compound; symmetry; system; functional; remark; ionization energy [eV]; lab value
Hf2ZrSe2S3Te; -; 2D sheet; PBE; -; 5.17; -
CsRbSnBr6; No. 216; (110) surface, 3.9 Å thick film; PBE; -; 6.50; -
LiGaTe2; No. 160; (11-20) surface, 8.7 Å thick film; optB86b-vdW; -; 5.38; -
alpha-GeSe; No. 62; 2D sheet, number of layers: 3; WC; -; 4.56; GeSe (orthorhombic (GeS-type, Pnma)): ionisation energy 5.47 eV (photoemission)
2H-WTe2; -; 2D sheet, number of layers: 2; LDA; -; 4.74; -
wurtzite ZnO; P63mc; (10-10) surface, 11.2 Å film; LDA; -; 6.20; ionisation energy 7.82 eV ((10-10) face)
ordered Hf0.5Zr0.5O2; No. 59; (010) surface, 3.6 Å thick film; PBE0@PBE; -; 7.64; -
rhombohedral Sb2Se3; -; 2D sheet, number of layers: 2; PBE+D3(BJ); -; 5.17; Sb2Se3 (orthorhombic, Pbnm setting, Pnma): ionisation energy 5.13 eV ((100) face, XPS valence band edge and secondary electron cut-off)
alpha-cristobalite SiO2; -; (001) surface, 5.3 Å thick film; HSE06@PBE; -; 9.19; SiO2 (amorphous): ionisation energy 9.4 eV
ordered PbS0.5Se0.5; No. 166; (11-20) surface, 8.5 Å thick film; WC; -; 4.54; -
HfO2; P42/nmc; (100) surface, 5.3 Å film; PBE; -; 4.63; -
baddeleyite-type TiO2; P21/c; (001) surface, 5.0 Å film; WC; -; 7.35; TiO2 (P42/mnm): ionisation energy 7.57 eV (single crystal, (001) face, UPS work function plus XPS valence-band edge)
ordered InTe0.5Se0.5; No. 160; 2D sheet, number of layers: 2; PBE+D3(BJ); doubtful; 5.07; -
2H-SnS2; No. 164; 2D sheet, layer number N = 1; PBE+D3(BJ); -; 6.76; SnS2 (P-3m1): ionisation energy 6.44 eV (single crystal, 300 K, slight surface contamination, possible band bending, XPS)
In5P2AsSb2; No. 160; (11-20) surface, 4.4 Å thick film; r²SCAN; -; 5.30; -
Ge3C; -; (11-20) thin film, ≈7 Å thick, Ge → Sn substitution at the outermost Ge sites; HSE06+D3(BJ); doubtful: the step to a band edge, which was taken from another method's bands, may not hold here; 4.27; -